Simulation summary

According to PBE+D3(BJ), In₂TeSe (space group R3m) has a K0 of 25 GPa.

At the PET-OMat-S (machine-learned potential) level, Pb₆S₃Se₂Te (space group P2/m) shows a formation energy per atom of -0.50 eV atom⁻¹.

At the LDA level, Cu₅Ag₂Mn₃ (space group P4/mmm) (+1.6% (001) biaxial strain, out-of-plane dimension fixed) shows a density of electronic states g(E) within roughly 0.2 eV on either side of the Fermi level of 0.656 states/eV per atom, an electron spin polarization in an energy window around EF of -57.23 % and a maximum local spin moment of 3.251 μB.

According to MACE-MPA-0 (machine-learned potential), InSnTe2 (space group P4/mmm) (-1% biaxial strain in the (001) plane) has a mean atomic volume of 31.6 Å³/atom.

As measured, unstrained Ni (Fm-3m) has a band gap of 0 eV (a metal, no gap). At the PBE level, hcp Ni (+3% biaxial strain parallel to (0001)) shows a calculated band-gap energy of 0.00 eV.

At the PBE level, Mn2PtZn (space group P4mm) (remark: not the ground state) shows a mean atomic volume of 14.2 Å³/atom.

According to SevenNet-l3i5 (machine-learned potential), SnMn₆Ge (space group P4/mmm) (under uniaxial strain of +1.5% in the [100] direction) (remark: not the ground state) has a mean atomic volume of 13.6 Å³/atom.

At the LDA level, HfCrAgS₄ (space group P2/m) (under uniaxial strain of +1.6% in the [100] direction) shows a calculated band-gap energy of 0.00 eV.